{"formula": "Ga2B2AsPSb2", "sg": "Pm, no. 6", "xc": "PET-OMat-S+D3(BJ) (machine-learned potential)", "wavenumber of the lowest-lying optical phonon at the Brillouin zone centre (negative if imaginary) [cm-1]": 49.89}
{"formula": "rock-salt PbS", "case": "rock-salt (B1) input geometry", "xc": "r2SCAN", "shear modulus (VRH average) [GPa]": 33.53, "Young's modulus E in the Hill approximation [GPa]": 84.92, "C11 [GPa]": 146.3, "C12 [GPa]": 17.77, "C44 [GPa]": 21.00, "expt.": "shear modulus = 31.9 GPa (295 K, Voigt-Reuss-Hill average of measured elastic constants), Young's modulus = 70.4 GPa (ultrasonic pulse echo), C11 = 127 GPa (galena, single crystal, 298 K), C12 = 29.8 GPa (galena, single crystal, 298 K), C44 = 25 GPa (galena, single crystal, 298 K)"}